- Al4 Cu1 Ru1 (space group R-3m): PET-OMat-S (machine-learned potential) lowest zone-centre optic mode frequency (negative when imaginary) 88.32 cm^-1
- B2 Fe1 Ni1 (space group Pmn21): GGA-PBE (remark: doubtful) density of electronic states g(E) within roughly 0.2 eV on either side of the Fermi level 0.311 states/eV per atom
- Mg1 S1 Se1 Zn1 (space group R3m), (11-20) surface, 6.0-Å-thick slab: HSE06@PBE calculated band gap 3.52 eV
- gamma-NaFeO2, neutral Li_i defect, 32-site supercell: r2SCAN meta-GGA calculated maximum gap around the Fermi energy 2.107 eV, calculated energy gap between occupied and unoccupied states 0.000 eV
- Be1 S2 Se1 Zn2 (space group P3m1), (11-20) surface, 3.7-Å-thick slab: HSE06@PBE calculated band gap 4.30 eV
- α-GeTe (space group R3m), (11-20) surface, 8.3-Å-thick slab: GGA-PBEsol ionization potential (IP) 4.61 eV
- B1 Ta1 (space group Fm-3m), neutral Va_B defect, 32-atom host supercell, Ta-rich regime: r2SCAN meta-GGA energy of formation 0.19 eV
- LaMnFeGe2 (space group I-4m2), (100) surface, 8.2 Å film: GGA-PBE specific surface energy 1.38 J/m²
- rutile MgF2 (space group P42/mnm), (101) surface, 7.7-Å-thick slab: HSE06@PBE calculated min. direct gap 8.301 eV; vs experiment: bulk MgF2 (P42/mnm): optical gap = 11.8 eV (single crystal)
- MgCdTe2 (space group P3m1), (11-20) surface, 9.2 Å film: DFT-LDA ionization potential (IP) 5.84 eV
- Ge2 Pt1 (space group Pnnm): GGA-PBE volume per atom 18.2 A^3/atom; vs experiment: volume = 17.39 Å³/atom (diffraction)
- Ni5 Pd1 (space group C2/m): PET-OMat-S (machine-learned potential) lowest zone-centre optic mode frequency (negative when imaginary) 96.84 cm^-1